compound & space group & functional & remark & result & experiment \\
\hline
MnFeCoSi & F-43m & HSE06 & doubtful & largest atomic spin magnetic moment 3.429 μB & ordered moment 2.22 μB (polycrystal, for Mn, 295 K, XMCD sum rules) \\
Mg3ZnAl3Ge2 & P-62m & SCAN+rVV10 & - & D(E) averaged from about 0.2 eV below to about 0.2 eV above E$_{F}$ 0.258 states/eV per atom & - \\